crystal	symmetry	case	experiment	theory	remark	result
Ba₂SrTi₃O₉	Cmmm, no. 65	at a pressure of 10 GPa	-	GGA-PBEsol	-	maximum distance from Ti to its first-shell neighbors 1.963 angstrom; relative change in volume ΔV/V0 -4.812 %
AlB₇N₆P₂	Pm, no. 6	at a pressure of 1 GPa	-	PBE+D3(BJ)	-	a-axis lattice constant 4.325 angstrom; b 2.562 angstrom; c 16.41 angstrom; crystallographic density Dx 2.277 g/cm3; mean distance to the closest neighbouring atom 1.591 angstrom; smallest first-neighbour distance of aluminum 2.562 angstrom
Ni₂GeSi	Pmc2₁, no. 26	(001)-plane biaxial strain: -3%	-	PET-MAD-S 1.6 (machine-learned potential)	-	energy difference ΔE with respect to the unstrained lattice 12.56 meV/atom; average in-plane stress (σxx + σyy)/2 (tensile > 0) -5.442 GPa
Sn₃S₄Se₂	P3̄m1, no. 164	(0001)-plane biaxial strain: -0.75%	-	B3LYP	-	calculated Eg^dir 2.268 eV
α-ZrNI	Pmmn	-	-	CHGNet 0.3.0+D3(BJ) (machine-learned potential)	-	mean atomic volume 24.1 Å³ per atom
Cd₃Zn₂S₅	R3m, no. 160	-2% axial strain in the [112̄0] direction	-	GGA-PBE	-	calculated Eg^dir 1.113 eV
NbN	Fm-3m	-	Poisson's ratio = 0.26 (sound velocity), Debye temperature = 363 K (calorimetric, heat capacity); NbN (hexagonal epsilon-NbN, P63/mmc): longitudinal speed of sound = 8.77 km/s (ceramic, 300 K, ultrasonic interferometry), transverse speed of sound = 4.91 km/s (ceramic, 300 K, ultrasonic interferometry)	DFT-LDA	-	VRH Poisson's ratio 0.318; isotropic aggregate VP 7.930 km/s; polycrystalline shear wave velocity 4.095 km/s; ΘD (elastic) 625.3 K
LaCoO₃	Imma, no. 74	(010)-plane biaxial strain: -4.5%	LaCoO3 (phase not stated): saturation moment per atom = 0.14 μB (film, 10 K, epitaxially strained on LSAT(111))	GGA-PBE	-	net spin moment 0.14 μ_B/atom
NaMnBi	P4/nmm, no. 129	-	ordered moment = 4.5 μB (for Mn, give or take 0.1, at 16 K, by neutron diffraction)	TASK	-	directionally averaged hole effective mass (harmonic mean) 0.319 mₑ; maximum local spin moment 4.334 μ_B
Sn4SeTe3	R-3m	-	-	DFT-LDA	-	crystallographic density Dx 6.668 g/cm3; mean distance to the closest neighbouring atom 3.061 angstrom; a-axis lattice constant 4.358 angstrom; c 42.55 angstrom; mean distance between the tin site and the 6 closest atoms 3.079 angstrom
CdZnO₂	P3m1, no. 156	(0001)-plane biaxial strain: -0.5%	-	SevenNet-l3i5 (machine-learned potential)	-	energy difference ΔE with respect to the unstrained lattice 0.305 meV/atom; average in-plane stress (σxx + σyy)/2 (tensile > 0) -0.670 GPa
MgZn₂O₃	Cmc2₁, no. 36	+1.6% [010] uniaxial strain, lateral dimensions fixed	-	GGA-PBE	-	energy difference ΔE with respect to the unstrained lattice 1.662 meV/atom; applied uniaxial stress (σ > 0 for tension) 2.931 GPa
Ba₂PbHfO₆	P4/mmm, no. 123	-	-	WC	-	calculated Eg^dir 0.417 eV
SbBr₃	C2/m, no. 12	-2.4% axial strain in the [100] direction	-	PET-MAD-S 1.6+D3(BJ) (machine-learned potential)	without LO-TO splitting	highest optical phonon frequency at Γ 198 cm-1
Sn2GeSe6	-	sheet	-	GGA-PBE	-	frequency of the lowest Γ-point optical mode (negative values denote imaginary frequencies) 56.14 cm-1
InAlO3	R32	-	-	GGA-PBE	-	mean atomic volume 10.9 Å³ per atom
PbHgS₂	I4/mcm, no. 140	-	-	PET-OMat-S (machine-learned potential)	-	formation enthalpy -0.18 eV per atom
InAl3O6	R3	-	-	DFT-LDA	-	electron effective mass 0.36 mₑ
In₂AuSb₃	P3̄m1, no. 164	-	-	SevenNet-l3i5 (machine-learned potential)	-	formation enthalpy -0.05 eV per atom
Pb2SSe	P4/mmm	at 3 GPa	PbS0.5Se0.5 (alloy, Fm-3m) at ambient pressure: band gap = 0.33 eV (300 K)	r2SCAN meta-GGA	-	calculated Eg^dir 0.369 eV
FePt	R3̄m, no. 166	-	FePt (P4/mmm): formation enthalpy = -45.9 kJ/mol (give or take 0.02)	DFT-LDA	doubtful: it includes the strain energy of another functional's geometry	formation enthalpy -0.01 eV per atom
natrite (Na₂CO₃)	-	(100)-plane biaxial strain: +2.4%	-	revPBE+D3(BJ)	-	electron effective mass 0.63 mₑ
BaAlGe	P6̄m2, no. 187	(0001)-plane biaxial strain: +0.75%	-	GGA-PBEsol	-	frequency of the lowest Γ-point optical mode (negative values denote imaginary frequencies) 44.75 cm-1
LiCo₆P₄	P6̄m2, no. 187	-	-	revTPSS	-	mean atomic volume 10.8 Å³ per atom